First-principles data

Al4NAs2P (R3m, no. 160) | PBEsol | arithmetic mean of the Voigt and Reuss shear moduli 31.67 GPa | Young's modulus E in the Hill approximation 84.76 GPa | elastic stiffness c11 120.8 GPa | elastic stiffness c12 77.50 GPa | elastic stiffness c13 51.39 GPa | elastic stiffness c33 187.3 GPa
Al3InAs2Sb2 (R3m, no. 160), 6 GPa | PBEsol | lowest optical-branch frequency at the BZ center (negative for an imaginary mode) 32.94 cm⁻¹
Al7N2P5 (R3m) | r²SCAN | formation energy -0.71 eV per atom
Na2PH (I4mm, no. 107) | PET-OMAD-S (machine-learned potential) | volume 20.1 Å^3/atom
gallium aluminum nitride GaAl4N5 (I4/m, no. 87), 16 GPa | DD-r2SCANH | computed bandgap energy 6.04 eV
ZnGa2STeSe2 (P1) | MS-B86bl | formation energy -0.54 eV per atom
AgLuOSe (P4/nmm, no. 129) | rMS-RPBEl | electron effective mass 0.18 m_e
Al2PAs (P-4m2, no. 115), -3% isotropic strain within the (110) plane | PBEsol+D3 | volume 20.7 Å^3/atom
silver copper antimonide AgCuSb (F-43m, no. 216), -1.5% isotropic strain within the (001) plane | PBEsol (remark: without LO-TO splitting) | highest phonon wavenumber at q = 0 (without LO–TO splitting) 191 cm⁻¹
SiBr3 (R-3, no. 148) | rVV10 (remark: without LO-TO splitting) | highest phonon wavenumber at q = 0 (without LO–TO splitting) 525 cm⁻¹
intermetallic ScZn2 (P6/mmm, no. 191) | PBEsol+SOC | DOS near EF (about ±0.4 eV) 0.686 states/eV per atom
Rb2Na2STe (P4mm), on the lattice of Cs2Na2STe | HSE06 | computed bandgap energy 2.54 eV
magnesium tantalum oxide MgTa2O6 (P4_2/mnm, no. 136), -1.5% isotropic strain within the (001) plane | PBEsol | volume 11.2 Å^3/atom; vs measured: unstrained MgTa2O6 (P42/mnm): volume = 11.38 Å³/atom (diffraction)
HgCd3S2Se2 (R3m, no. 160), shear strain of +3.38% between the [0001] and [11-20] directions | PBEsol | energy difference ΔE with respect to the unstrained lattice 1.285 meV atom⁻¹ | shearing stress 0.460 GPa
B2 AlRu | r²SCAN | DOS near EF (about ±0.2 eV) 0.761 states/eV per atom | Fermi velocity averaged over the Fermi surface 5.813 10⁵ m/s | Drude ħω_p (rms average over x, y and z) 8.042 eV | direction-averaged resistivity scaling figure of merit (ρ0λ) 5.532 10⁻¹⁶ Ω m²
Zn2Be2STe3 (Pm, no. 6) | PBEsol | incompressibility 60 GPa